EAM (force field) predicts that MgPd5 (Cmmm) (at 1.5 GPa) (remark: without LO-TO splitting) has a top zone-centre optical mode of 353 cm-1. DFT (PBEsol) predicts that NaAgCdGeSe4 (I-4, no. 82) (-0.5% uniaxial strain parallel to [100]) (remark: without LO-TO splitting) has a top zone-centre optical mode of 270 cm-1. DFT (PBEsol) predicts that MgZnSe2 (R-3m, no. 166) ((0001)-plane biaxial strain: -2%) (remark: without LO-TO splitting) has a top zone-centre optical mode of 279 cm-1. DFT (PBEsol) gives zinc oxide (-1% uniaxial strain parallel to [1-100]) (remark: without LO-TO splitting) a top zone-centre optical mode of 533 cm-1. In experiments on unstrained ZnO (P63mc), the highest zone-centre phonon is 551.7 cm⁻¹ (single crystal, 10 K, inelastic neutron scattering). r²SCAN+D3(BJ) predicts that GaNbO4 (Cmcm) (remark: without LO-TO splitting) has a top zone-centre optical mode of 918 cm-1. DFT (r2SCAN) gives FeB (Pnma) (on the lattice of VB) (remark: without LO-TO splitting) a top zone-centre optical mode of 780 cm-1. PET-OMAD-S (machine-learned potential) predicts that Ta3NbTi2C6 (P3m1, no. 156) (remark: without LO-TO splitting) has a top zone-centre optical mode of 702 cm-1. hybrid DFT (HSE06) predicts that Y2AgAuTe (P-6m2) (remark: without LO-TO splitting) has a top zone-centre optical mode of 193 cm-1. DFT (r2SCAN) gives KLaO2 (P6_3/mmc, no. 194) (remark: without LO-TO splitting) a top zone-centre optical mode of 443 cm-1. MACE-MPA-0+D3(BJ) (machine-learned potential) gives nitrogen (C222_1, no. 20) (external pressure of 2 GPa) (remark: without LO-TO splitting) a top zone-centre optical mode of 2439 cm-1. Experimentally, N2 (Pa-3) at ambient pressure has a highest zone-centre phonon of 2328 cm⁻¹ (Raman). DFT (r2SCAN) predicts that LaTeF (P4/nmm) (remark: without LO-TO splitting) has a top zone-centre optical mode of 268 cm-1. DFT (r2SCAN) gives ZnCrF6 (R-3, no. 148) (+2.4% [0001] uniaxial strain, lateral dimensions fixed) (remark: without LO-TO splitting) a top zone-centre optical mode of 638 cm-1.